According to DFT (r2SCAN), substitutional indium on the aluminum site (In_{Al}) in AlBa₃N₃ [P6₃/m] (1/6 substitution) has a calculated largest energy gap near the Fermi level of 0.557 eV and a calculated gap between the highest occupied and lowest unoccupied levels of 0.557 eV.
At the HSE06+D3(BJ) level, a neutral tellurium interstitial (Teᵢ) in Ga₃InTe₃S [P3m1] (32-atom host supercell) shows a calculated largest energy gap near the Fermi level of 1.086 eV and a calculated gap between the highest occupied and lowest unoccupied levels of 1.086 eV.
At the r2SCANh level, a neutral phosphorus interstitial (Pᵢ) in VRbP₂S₇ [C2] (33-atom host supercell) shows a calculated largest energy gap near the Fermi level of 1.657 eV, a calculated gap between the highest occupied and lowest unoccupied levels of 1.657 eV, a cell spin magnetic moment of 5 μB and a largest local magnetic moment (spin contribution) of 1.826 μB.
According to HISS, substitutional selenium on the oxygen site (Se_{O}) (next to 1 Ge) in Bi₂Ge₃O₉ [P6₃/m] (1/18 substitution) has a calculated largest energy gap near the Fermi level of 4.551 eV and a calculated gap between the highest occupied and lowest unoccupied levels of 4.551 eV.
According to optB88-vdW, Cd₃S₂Se [Pmn2₁] has a calculated largest energy gap near the Fermi level of 0.647 eV and a calculated gap between the highest occupied and lowest unoccupied levels of 0.647 eV.
According to r2SCAN50, WAl₂O₆ [P3̄1m] has a calculated largest energy gap near the Fermi level of 6.874 eV and a calculated gap between the highest occupied and lowest unoccupied levels of 6.874 eV.
According to DFT (r2SCAN), substitutional vanadium on the titanium site in TiSiC₂ [P6₃mc] (1/8 substitution) has a calculated largest energy gap near the Fermi level of 1.273 eV and a calculated gap between the highest occupied and lowest unoccupied levels of 0.000 eV.
At the MS1 level, NiC2O4 [P21/c] (remark: not the ground state) shows a calculated largest energy gap near the Fermi level of 2.266 eV and a calculated gap between the highest occupied and lowest unoccupied levels of 2.266 eV.
According to r2SCAN+rVV10, TiZr₂Pb₃O₉ [P3m1] has a calculated largest energy gap near the Fermi level of 3.208 eV and a calculated gap between the highest occupied and lowest unoccupied levels of 3.208 eV.
At the DFT (PBEsol) level, a neutral antimony vacancy (V_{Sb}) in BaLiSb [P6₃/mmc] (24-atom host supercell) shows a calculated largest energy gap near the Fermi level of 0.259 eV and a calculated gap between the highest occupied and lowest unoccupied levels of 0.000 eV.
At the HISS level, substitutional lutetium on the calcium site (Lu_{Ca}) in PbFCl-type CaHCl [P4/nmm] (1/8 substitution) shows a calculated largest energy gap near the Fermi level of 4.556 eV, a calculated gap between the highest occupied and lowest unoccupied levels of 0.812 eV, a cell spin magnetic moment of 1 μB and a largest local magnetic moment (spin contribution) of 0.177 μB.
According to hybrid DFT (HSE06), substitutional scandium on the barium site (Sc_{Ba}) in tetragonal BaO₂ (12.5% Sc-doped) has a calculated largest energy gap near the Fermi level of 2.767 eV, a calculated gap between the highest occupied and lowest unoccupied levels of 2.767 eV, a cell spin magnetic moment of 1 μB and a largest local magnetic moment (spin contribution) of 0.696 μB.
According to TASK, substitutional iridium on the copper site (Ir_{Cu}) in chalcopyrite-type CuPN₂ (1/10 substitution) has a calculated largest energy gap near the Fermi level of 1.141 eV and a calculated gap between the highest occupied and lowest unoccupied levels of 0.753 eV.
According to DFT (r2SCAN), a neutral tin vacancy (V_{Sn}) in SnZnKCs [Ama2] (32-atom host supercell) has a calculated largest energy gap near the Fermi level of 0.516 eV and a calculated gap between the highest occupied and lowest unoccupied levels of 0.207 eV.
According to r2SCANh, substitutional molybdenum on the tantalum site (Mo_{Ta}) in TaAlMg₄O₈ [F4̄3m] (1/4 substitution) (remark: doubtful: the run may have ended in a false, metastable or unconverged electronic or spin state) has a calculated largest energy gap near the Fermi level of 2.859 eV and a calculated gap between the highest occupied and lowest unoccupied levels of 0.000 eV.
At the hybrid DFT (HSE06) level, a neutral F interstitial in Rb2NaInF6 [Fm-3m] (30-atom cell) shows a calculated largest energy gap near the Fermi level of 4.126 eV, a calculated gap between the highest occupied and lowest unoccupied levels of 3.591 eV, a cell spin magnetic moment of 1 μB and a largest local magnetic moment (spin contribution) of 0.489 μB.
At the DFT (LDA) level, O substituting for F (site 3 of 3) in Mg2AgF5 [Cmcm] (1 in 30) shows a calculated largest energy gap near the Fermi level of 1.567 eV and a calculated gap between the highest occupied and lowest unoccupied levels of 0.229 eV.
According to TASK, Cd₃Mg₃Se₄Te₂ [P3m1] has a calculated largest energy gap near the Fermi level of 1.950 eV and a calculated gap between the highest occupied and lowest unoccupied levels of 1.950 eV.
According to DD-RSH-CAM, substitutional platinum on the magnesium site (Pt_{Mg}) in bridgmanite (MgSiO₃) (1/8 substitution) has a calculated largest energy gap near the Fermi level of 5.924 eV, a calculated gap between the highest occupied and lowest unoccupied levels of 5.924 eV, a cell spin magnetic moment of 2 μB and a largest local magnetic moment (spin contribution) of 1.385 μB. Experiment gives undoped MgSiO3 (enstatite, Pbca) a band gap of 8.8 eV (300 K, normal-incidence specular reflectance).
At the hybrid DFT (HSE06) level, substitutional cadmium on the lanthanum site (Cd_{La}) in rhombohedral GaLaO₃ [R3̄c] (1/8 substitution) shows a calculated largest energy gap near the Fermi level of 4.834 eV, a calculated gap between the highest occupied and lowest unoccupied levels of 0.000 eV and a largest local magnetic moment (spin contribution) of 0.079 μB. In the lab, undoped GaLaO3 (Pnma) shows a band gap of 4.4 eV.
At the hybrid DFT (HSE06) level, a neutral oxygen interstitial (Oᵢ) in AlMnTlF₆ [P312] (27-atom host supercell) (remark: doubtful) shows a calculated largest energy gap near the Fermi level of 1.804 eV, a calculated gap between the highest occupied and lowest unoccupied levels of 1.804 eV, a cell spin magnetic moment of 13 μB and a largest local magnetic moment (spin contribution) of 4.650 μB.
According to DD-PBE0, substitutional sulfur on the oxygen site (S_{O}) (site 1 of 2) in Zn₃K₂O₄ [C2/c] (1/16 substitution) has a calculated largest energy gap near the Fermi level of 4.147 eV and a calculated gap between the highest occupied and lowest unoccupied levels of 4.147 eV.
At the hybrid DFT (HSE06) level, substitutional sulfur on the oxygen site (S_{O}) (next to 6 Sr) in ordered Ba₀.₂₅Sr₀.₇₅O [Pm3̄m] (1/16 substitution) shows a calculated largest energy gap near the Fermi level of 3.881 eV and a calculated gap between the highest occupied and lowest unoccupied levels of 3.881 eV.
At the hybrid DFT (HSE06) level, V substituting for S in monazite-type CaSO4 [P21/c] (1 in 4) shows a calculated largest energy gap near the Fermi level of 3.143 eV, a calculated gap between the highest occupied and lowest unoccupied levels of 2.342 eV, a cell spin magnetic moment of 1 μB and a largest local magnetic moment (spin contribution) of 0.747 μB.